When La2ZnSnSe5 (Cmc21) is calculated with r²SCAN + spin-orbit coupling, the r2SCAN gap with the coupling is 0.69 eV.

When Na5SrTaP4 (Cc) is calculated with r²SCAN + spin-orbit coupling, the r2SCAN gap with the coupling is 1.64 eV.

When Sb₂Si₃O₉ (P6₃/m, No. 176) is calculated with r²SCAN + spin-orbit coupling, the r2SCAN gap with the coupling is 4.66 eV.

We ran r²SCAN + spin-orbit coupling on FrNa₂SbS₄ (I4̄2m, No. 121) and found that its r2SCAN gap with the coupling is 2.68 eV.

We ran r²SCAN + spin-orbit coupling on C₁₀H₁₈CaCl₂F₂N₂O₄ (P2₁, No. 4) and found that its r2SCAN gap with the coupling is 5.17 eV.

When Na2CuSbS3 (P21/c) is calculated with r²SCAN + spin-orbit coupling, the r2SCAN gap with the coupling is 1.51 eV. Experiment gives it a band gap of 1.8 eV (monoclinic Na2CuSbS3 type, powder, diffuse reflectance spectroscopy).

We ran r²SCAN + spin-orbit coupling on C7H6N2S (P21/m) and found that its r2SCAN gap with the coupling is 3.47 eV.

We ran r²SCAN + spin-orbit coupling on TlNF (P2₁/c, No. 14) and found that its r2SCAN gap with the coupling is 3.57 eV.

When Li2SrI4 (C2/m) is calculated with r²SCAN + spin-orbit coupling, the r2SCAN gap with the coupling is 4.25 eV.

When C₂₂H₃₆CdN₆O₁₀S₄ (P1̄, No. 2) is calculated with r²SCAN + spin-orbit coupling, the r2SCAN gap with the coupling is 2.89 eV.

We ran r²SCAN + spin-orbit coupling on Cs₂AgYI₆ (Fm3̄m, No. 225) and found that its r2SCAN gap with the coupling is 2.91 eV.

When Tl4CdI6 (P4/mnc) is calculated with r²SCAN + spin-orbit coupling, the r2SCAN gap with the coupling is 1.98 eV. In the lab, Tl4CdI6 (P4/mnc) shows a band gap of 2.8 eV.

We ran r²SCAN + spin-orbit coupling on tarbuttite (zinc hydroxide phosphate) and found that its r2SCAN gap with the coupling is 4.01 eV.

We ran r²SCAN + spin-orbit coupling on MgSiAsP (I2₁2₁2₁, No. 24) and found that its r2SCAN gap with the coupling is 1.54 eV.

When LiAgF₆ (R3̄, No. 148) is calculated with r²SCAN + spin-orbit coupling, the r2SCAN gap with the coupling is 1.81 eV.

We ran r²SCAN + spin-orbit coupling on C10H12N4O3 (P21) and found that its r2SCAN gap with the coupling is 3.22 eV.

When Be₂(BO₃)Cl (R3̄c, No. 167) is calculated with r²SCAN + spin-orbit coupling, the r2SCAN gap with the coupling is 6.50 eV.

When LiBC2O4F2 (Cmcm) is calculated with r²SCAN + spin-orbit coupling, the r2SCAN gap with the coupling is 4.21 eV.

We ran r²SCAN + spin-orbit coupling on C₁₉H₁₃BF₂N₂O₂ (Cc, No. 9) and found that its r2SCAN gap with the coupling is 1.82 eV.

When RaPbSn (P3m1) is calculated with r²SCAN + spin-orbit coupling, the r2SCAN gap with the coupling is 0.00 eV.

When Cs2RbYF6 (Fm-3m) is calculated with r²SCAN + spin-orbit coupling, the r2SCAN gap with the coupling is 7.18 eV.

We ran r²SCAN + spin-orbit coupling on (H₃O)NO₃·2H₂O (P2₁2₁2₁, No. 19) and found that its r2SCAN gap with the coupling is 4.22 eV.

When hexagonal lithium aluminum hydroxide chloride is calculated with r²SCAN + spin-orbit coupling, the r2SCAN gap with the coupling is 5.78 eV.

When RbAuPo (Pmma) is calculated with r²SCAN + spin-orbit coupling, the r2SCAN gap with the coupling is 0.71 eV.